DFT results

Crystal	Symmetry	System	measured	Method	Remark	Result
FeCr2O4	Fd-3m	-1% uniaxial strain along [110]	unstrained FeCr2O4 (Fd-3m): volume = 10.50 Å³/atom (diffraction)	DFT (PBEsol)	-	volume 10 Å³ per atom
monoclinic Ti₃SiO₈	#12	-	-	DFT (PBE)	-	lowest optical phonon at the zone centre (negative if imaginary) -175.1 cm⁻¹; mean electronic relative permittivity 6.934; long-wavelength refractive index (mean over directions) 2.633
EuTiO3	I4/mcm	+2.4% biaxial strain in the (001) plane	-	HSEsol	-	largest spin moment on one atom 6.698 μB
zincblende ZnSe	-	-	static permittivity = 9.12 (sphalerite, single crystal, free (constant stress))	DFT (PBEsol)	doubtful	static dielectric constant 10
wolframite-type ScTaO₄	#13	-	-	r2SCAN meta-GGA	doubtful: it includes the strain energy of another functional's geometry	formation energy -3.5 eV per atom
wurtzite ZnTe	#186	-	ZnTe (P63mc): band gap = 2.3 eV (nanostructure, micro-photoluminescence of single nanowires at room temperature)	HSE06@PBE	-	calculated smallest direct gap 2.227 eV
orthorhombic ordered Ge₀.₅Si₀.₅O₂	#65	uniaxial strain ε = +2.4% along [100]	-	DFT (PBE)	-	static dielectric constant 15
2H-Si₀.₅Ge₀.₅	-	-	Si0.5Ge0.5 (alloy, amorphous): optical gap = 1.43 eV (film, hydrogenated a-Si,Ge:H, about 50 at.% Ge, magnetron sputtered, Tauc plot)	DFT (PBE)	-	calculated band gap 0.4 eV